Simulation summary

SevenNet-0+D3(BJ) (machine-learned potential) predicts that potassium sodium niobate (R3, rhombohedral) has a bulk elastic modulus of 70 GPa. Experiment gives KNaNb2O6 (alloy, Amm2) a bulk modulus of 127.7 GPa (resonant ultrasound spectroscopy).
MACE-MPA-0 (machine-learned potential) gives B$_2$PN (Cm, monoclinic) a bulk elastic modulus of 176 GPa.
PET-MAD-S 1.6 (machine-learned potential) predicts that Mo$_3$WSi$_8$ (Immm, orthorhombic) has a bulk elastic modulus of 193 GPa.
MACE-MPA-0 (machine-learned potential) predicts that TiNb$_2$CN$_2$ (P$\bar{3}$m1, trigonal) has a bulk elastic modulus of 297 GPa.